Computed values

- pyrope (Mg3Al2Si3O12): PET-OMat, Reuss's bound at 300 K, on a structure that the potential relaxed and DFT didn't bulk elastic modulus 150 GPa; vs experiment: bulk modulus = 171 GPa (pyrope, 300 K, synthetic sample, K' refined)
- chalcopyrite CuGaS2 (I-42d, No. 122): vdW-DF-cx, under hydrostatic pressure bulk elastic modulus 85 GPa; vs experiment: bulk modulus = 96 GPa
- Co1 P3 (Im-3, No. 204): HSEsol bulk elastic modulus 173 GPa; vs experiment: bulk modulus = 152 GPa (skutterudite)
- B6 La1 (Pm-3m, No. 221): GGA-PBE bulk elastic modulus 175 GPa; vs experiment: bulk modulus = 164 GPa (CaB6 type)
- MAX-phase V2GeC: PET-MAD, Reuss's bound at 300 K, on a structure that the potential relaxed and DFT didn't bulk elastic modulus 137 GPa; vs experiment: bulk modulus = 165 GPa (MAX phase)
- α-quartz-type GaAsO4 (P3_121, No. 152): AM05, Reuss's bound, as under hydrostatic pressure bulk elastic modulus 32 GPa
- kagome metal CsTi3Bi5: GGA-PBEsol bulk elastic modulus 28 GPa
- wurtzite CdS: r2SCAN+D4 bulk elastic modulus 62 GPa; vs experiment: bulk modulus = 60.7 GPa
- Eu1 O4 P1 (P2_1/c, No. 14): LDA bulk elastic modulus 126 GPa; vs experiment: bulk modulus = 127 GPa (polycrystal)
- h-HoMnO3: SCAN bulk elastic modulus 176 GPa
- buetschliite (K2Ca(CO3)2): HSE06+D3 bulk elastic modulus 55 GPa; vs experiment: bulk modulus = 46.9 GPa (single crystal, 295 K, single-crystal and powder synchrotron XRD in a diamond anvil cell)
- B6 Ca1 (Pm-3m, No. 221): HSEsol bulk elastic modulus 158 GPa; vs experiment: bulk modulus = 170 GPa (powder, synchrotron XRD in a diamond anvil cell at room temperature)
- α-spodumene (LiAlSi2O6): AM05 bulk elastic modulus 134 GPa; vs experiment: bulk modulus = 123.5 GPa (spodumene, single crystal, 298 K, adiabatic)
- Cs2 O12 Te1 W3 (P6_3, No. 173): LAK bulk elastic modulus 59 GPa
- matlockite-type PbBrF: r²SCAN bulk elastic modulus 39 GPa
- Ta4AlC3 MAX phase: PBEsol, Reuss's bound at 300 K, on the crystal relaxed again in that bulk elastic modulus 240 GPa; vs experiment: bulk modulus = 261 GPa (high-pressure X-ray diffraction)